Simulation summary

According to r2SCAN+rVV10, B2 RbI has a formation energy per atom of -1.71 eV atom⁻¹. When RbI (B1, Fm-3m) is measured, the formation enthalpy is -333.9 kJ/mol (298.15 K). According to r2SCAN+rVV10, CH3O3PPb (R-3) has a formation energy per atom of -1.23 eV atom⁻¹. At the r2SCAN level, La4MgIr (F-43m) shows a formation energy per atom of -0.43 eV atom⁻¹. According to r2SCAN, MgAg2ZnGa2 (P21/m) has a formation energy per atom of -0.02 eV atom⁻¹. According to r2SCAN, MgTi2O5 (Cmcm) has a formation energy per atom of -3.17 eV atom⁻¹. Experimentally, it has a formation enthalpy of -2509 kJ/mol (298 K, NIST-JANAF thermochemical tables). At the r2SCAN level, Na6ZnSn2 (C2/m) shows a formation energy per atom of -0.23 eV atom⁻¹. According to r2SCAN, Y2CBi (R-3m) has a formation energy per atom of -0.73 eV atom⁻¹. According to r2SCAN, Ti2NiAs (P21/m) has a formation energy per atom of -0.75 eV atom⁻¹.